DFT results

r²SCAN+rVV10 predicts that Al1 Co1 [R-3m] (+0.5% biaxial strain parallel to (0001)) has a net magnetization of 0.84 μB per atom. revPBE+D3(BJ) predicts that matlockite PbFCl [P4/nmm] has an elastic stiffness coefficient c33 of 72.82 GPa, an elastic stiffness coefficient c44 of 18.01 GPa, a VRH Poisson's ratio of 0.333, a vL (polycrystal) of 3.370 km s⁻¹, a shear sound speed (polycrystalline) of 1.685 km s⁻¹ and a Debye temperature derived from elastic moduli of 204.4 K. PBE gives vacancy-ordered double perovskite Rb₂TeCl₆ (-1.2% biaxial strain parallel to (001)) a volume per atom of 32.1 A^3/atom. Experiment gives unstrained Rb2TeCl6 (Fm-3m) a volume of 29.66 Å³/atom (diffraction). PBEsol gives Co2 Ir1 Ti1 [P4/mmm] (-0.5% biaxial strain parallel to (110)) a volume per atom of 12.0 A^3/atom. PBEsol gives Mn1 S1 [Cmc2₁] (fixed MnSe cell) a largest atomic spin magnetic moment of 4.080 μB. As measured, unstrained Mn1 S1 (α, Fm-3m) has an ordered moment of 5 μB (for Mn, 4.2 K). PBE gives Sb2 V3 [R-3m] (+1% biaxial strain parallel to (0001)) a volume per atom of 18.3 A^3/atom. PBE gives Hg2 S3 Se1 Zn2 [P3m1] a unit-cell parameter a of 4.075 Å, a c lattice constant of 27.05 Å, a D_calc of 6.037 g cm⁻³, a mean NN distance of 2.447 Å, a shortest Zn nearest-neighbour distance of 2.336 Å and a maximum distance from Zn to its first-shell neighbors of 2.494 Å. GFN1-xTB (tight binding) gives a nanosheet of S1 Se1 W1 (-1% in-plane biaxial strain) (remark: without LO-TO splitting) an ω_max(Γ) of 427 cm⁻¹. PBE gives Mn3 Mo1 O8 [P2/m] (+1% biaxial strain parallel to (001)) a net magnetization of 0.28 μB per atom. PBEsol predicts that Co2 Ir1 Pt1 [C2/m] (+2% biaxial strain parallel to (001)) has a net magnetization of 1.05 μB per atom. rSCAN predicts that CsYO2 [P4mm] (on the lattice of CsLaO2) has a calculated minimum direct energy gap of 0.602 eV. PBE gives Ge5SnN8 [Pm] a volume per atom of 13.4 A^3/atom.